Simulation summary

Task: estimate the HSE06 result for cubic perovskite SrCoO₃ (space group Pm3̄m) (-1.6% (001) biaxial strain).
Answer: highest spin moment of any atom 2.026 μ_B
When SrCoO3 (cubic perovskite, Pm-3m) is measured, the ordered moment is 2.5 μB (single crystal, for Co, high-pressure synthesis).

Task: estimate the SCAN result for K₆MnTe₄ (space group P6₃mc) (ferromagnetic).
Answer: highest spin moment of any atom 4.239 μ_B

Q: What does PBE+U give for Na₃YV₂O₈ (space group P3̄m1)?
A: The highest spin moment of any atom is 0.000 μ_B.

Task: estimate the r²SCAN result for Li4SbVO6 (space group C2/c).
Answer: highest spin moment of any atom 1.830 μ_B

Q: What does PBE give for V₂Fe₂Nb₂Sn₅ (space group Ibam)?
A: The highest spin moment of any atom is 2.350 μ_B.

Task: estimate the PBE result for Mn₃Ni₉Ge₄ (space group P4/mmm).
Answer: highest spin moment of any atom 3.290 μ_B

Task: estimate the HSE06 result for LiFePO4 (space group Pnma) (remark: not the ground state).
Answer: highest spin moment of any atom 3.700 μ_B
Measurements on LiFePO4 (Pnma) find an ordered moment of 3.93 μB (olivine, single crystal, for Fe, 10 K, single-crystal neutron diffraction).

Task: estimate the B3LYP result for Sc2SbFeO6 (space group Cm).
Answer: highest spin moment of any atom 4.027 μ_B

Task: estimate the LDA+U result for NaFeO2 (space group C2/m).
Answer: highest spin moment of any atom 4.146 μ_B
Experiment gives NaFeO2 (β, Pna21) an ordered moment of 4.2 μB (for Fe, 290 K).

Q: What does PBEsol give for a sheet of NbVS2Se2 (remark: doubtful)?
A: The highest spin moment of any atom is 0.530 μ_B.

Task: estimate the PBEsol result for NaLaMn₂O₆ (space group P4/mmm) (ε_[110] = -0.8%, uniaxial) (remark: not the ground state).
Answer: highest spin moment of any atom 2.623 μ_B, total energy per atom referenced to zero strain 0.634 meV per atom and uniaxial stress (tension positive) -2.181 GPa

Task: estimate the PBE result for Fe₂Co₄CdSi (space group R3̄m).
Answer: highest spin moment of any atom 2.856 μ_B

Task: estimate the PBE result for FeZnSSe (space group Cm).
Answer: highest spin moment of any atom 3.103 μ_B

Q: What does PBE give for Mg₂MnCo (space group P6₃cm)?
A: The highest spin moment of any atom is 3.320 μ_B.

Q: What does PBE+U give for Eu₂Co₁₄Al₃ (space group R3̄m)?
A: The highest spin moment of any atom is 6.710 μ_B.

Task: estimate the r²SCAN result for Bi₂CoNiO₆ (space group C2/c).
Answer: highest spin moment of any atom 1.590 μ_B

Q: What does PBE give for Mg₆CdFeO₈ (space group P4/mmm) (+0.5% (001) biaxial strain)?
A: The highest spin moment of any atom is 3.548 μ_B, the total energy per atom referenced to zero strain is 0.155 meV per atom and the mean biaxial stress (tension positive) is 1.015 GPa.

Task: estimate the PBE+U result for Co₂Sn₃O₈ (space group R3̄m).
Answer: highest spin moment of any atom 2.670 μ_B

Q: What does r²SCAN give for CdFe₂Al₂O₇ (space group C2/c)?
A: The highest spin moment of any atom is 3.960 μ_B.

Task: estimate the r²SCAN result for Cr₃NbO₇ (space group P1̄).
Answer: highest spin moment of any atom 3.010 μ_B

Task: estimate the r²SCAN result for MnSeO₄ (space group Pnma).
Answer: highest spin moment of any atom 4.560 μ_B
When it is measured, the ordered moment is 5 μB (CuSO4 type, for Mn, neutron diffraction).

Q: What does PBE give for Nb₃Co₂Si (space group Fd3̄m)?
A: The highest spin moment of any atom is 0.030 μ_B.

Task: estimate the PW91 result for NiAs₂O₆ (space group P3̄1m) (+2% (0001) biaxial strain).
Answer: highest spin moment of any atom 1.638 μ_B
In the lab, unstrained NiAs2O6 (P-31m) shows an ordered moment of 2.11 μB (for Ni, neutron powder diffraction).

Q: What does PBE give for NbTi₃O₈ (space group C222) (-1% (001) biaxial strain)?
A: The highest spin moment of any atom is 0.086 μ_B, the total energy per atom referenced to zero strain is 1.512 meV per atom and the mean biaxial stress (tension positive) is -1.897 GPa.

Task: estimate the r²SCAN result for V₉FeO₁₅F₅ (space group Amm2).
Answer: highest spin moment of any atom 4.090 μ_B

Task: estimate the revTPSS result for CdMnTe2 (space group Pmmm) (+3.6% shear strain between [010] and [100]).
Answer: highest spin moment of any atom 4.150 μ_B

Task: estimate the revTPSS result for CaFeOS (space group Cmc21) (at 8 GPa).
Answer: highest spin moment of any atom 2.956 μ_B

Task: estimate the PBE+U result for RbKMnF₅ (space group C2/m).
Answer: highest spin moment of any atom 3.840 μ_B

Task: estimate the r²SCAN result for hedenbergite (CaFeSi₂O₆) (ε_[001] = -1.5%, uniaxial).
Answer: highest spin moment of any atom 3.678 μ_B, total energy per atom referenced to zero strain 1.264 meV per atom and uniaxial stress (tension positive) -2.525 GPa

Q: What does PBE+U give for K₄V₅O₁₂ (space group P3̄m1)?
A: The highest spin moment of any atom is 2.220 μ_B.

Task: estimate the PBE result for K2MgMn4Sn3 (space group I4/mmm).
Answer: highest spin moment of any atom 3.620 μ_B

Task: estimate the LDA result for CdCuF₄ (space group P4/mmm) (remark: not the ground state).
Answer: highest spin moment of any atom 0.629 μ_B